DFT results

Within r2SCAN+rVV10, orthorhombic GeS$_2$ is found to have a net magnetic moment μ of 0.00 μ_B/atom.
Within r2SCAN, the (110) surface plane of SmRh (space group Pm$\bar{3}$m) is found to have a vacuum work function of 3.38 eV.
Within r2SCAN+rVV10, Mg$_2$P$_2$Se$_6$ (space group C2/m) is found to have a cell volume per atom of 24.1 A^3/atom. In the lab, Mg2P2Se6 (R-3) shows a volume of 23.91 Å³/atom (diffraction).
MgHgSeS (space group R3m) was studied in derived from HSE06, and from the study of doping limits (r2SCAN+rVV10, against HSE06's band edges), where its energy difference between the n-type and p-type doping limits equals 1.79 eV.
The (111) surface plane of Sc$_6$Co$_2$Al (space group Immm) was studied in r2SCAN, where its vacuum work function equals 3.68 eV.
FeCo$_2$Si$_2$ (space group Pmma) was studied in r2SCAN (remark: the magnetic order is undecided), where its maximum on-site magnetic moment equals 2.59 μ_B, its magnetisation μ$_{0M}$ equals 0.00 T, its magnitude of the spin polarization at the Fermi level equals 0.00 % and its ferromagnetic stabilization energy relative to the lowest competing magnetic order equals -2 meV per magnetic atom.
Within r2SCAN, cubic ZrV$_2$O$_7$ (space group Pa$\bar{3}$) is found to have a ρ of 2.86 g/cm^3, a signed distance to the hull of all other phases (positive above) of -35 meV per atom and a cohesive energy of 6.38 eV atom⁻¹. Experimentally, it has a density of 3.0223 g/cm³ (cubic, ceramic, 300 K, XRD Rietveld refinement).
Ta2GaC MAX phase (space group P63/mmc) was studied in r2SCAN+rVV10, where its net magnetic moment μ equals 0.00 μ_B/atom.